Simulation summary

In the lab, Ba2CoWO6 (Fm-3m) shows an ordered moment of 2 μB (cubic double perovskite, rock-salt ordered, powder, for Co, 2 K, neutron diffraction). Within r2SCAN+U, Ba₂CoWO₆ (Fm3̄m) is found to have a largest spin moment within a sphere of 2.65 μB.
Within r2SCAN+U, Ba₂CoUO₆ (Fm3̄m) is found to have a largest spin moment within a sphere of 2.61 μB.
Within r2SCAN+U, AgFeV₂O₇ (P1̄) is found to have a largest spin moment within a sphere of 3.98 μB.
ScCoPtAl (F4̄3m) was studied in r2SCAN meta-GGA, where its largest spin moment within a sphere equals 1.53 μB.
Within r2SCAN meta-GGA, WFe₂Pt (P4/mmm) is found to have a largest spin moment within a sphere of 2.47 μB and a best other order less best altermagnet of -63 meV per magnetic atom.
Within r2SCAN meta-GGA, ScTaFe2 (P4/mmm) is found to have a largest spin moment within a sphere of 1.00 μB.
Within r2SCAN meta-GGA, Ba₂SrIrO₆ (Fm3̄m) is found to have a largest spin moment within a sphere of 1.17 μB.
Ni₆AlSb (P4/mmm) was studied in r2SCAN meta-GGA, where its largest spin moment within a sphere equals 0.20 μB.
Within r2SCAN meta-GGA, LuCoSn (Pnma) is found to have a largest spin moment within a sphere of 1.50 μB, a mean spin splitting in the top 1 eV of filled states of 0.045 eV, a mean spin splitting in the bottom 1 eV of empty states of 0.060 eV, a largest spin polarisation of a current of 6 % and a best other order less best altermagnet of 1.8 meV per magnetic atom.
Cs₃Ce₂ThTe₆ (C2/m) was studied in r2SCAN+rVV10, where its largest spin moment within a sphere equals 1.19 μB.
Within r2SCAN meta-GGA, CoRhZnSn (F-43m) is found to have a largest spin moment within a sphere of 1.37 μB.
Within r2SCAN+U, Ga₄Cr₂O₉ (P3̄c1) is found to have a largest spin moment within a sphere of 2.42 μB and a best other order less best altermagnet of -2.9 meV per magnetic atom.